Calculated properties

When sinoite (disilicon dinitride oxide) is calculated with DFT-r2SCAN, the calculated smallest direct gap is 5.606 eV.
We ran HSE03 on Ga2BaAs2 (P21/c) (at 4.5 GPa) and found that its calculated smallest direct gap is 1.687 eV.
When AsCl3 (P212121) (-3% uniaxial strain along [001]) is calculated with HSE06@PBE, the calculated smallest direct gap is 5.281 eV.
We ran HSE06@PBE on willemite-II silicon nitride and found that its calculated smallest direct gap is 5.672 eV. Measurements on Si3N4 (cubic spinel, Fd-3m) find a band gap of 4.8 eV (powder, soft X-ray absorption and emission spectroscopy).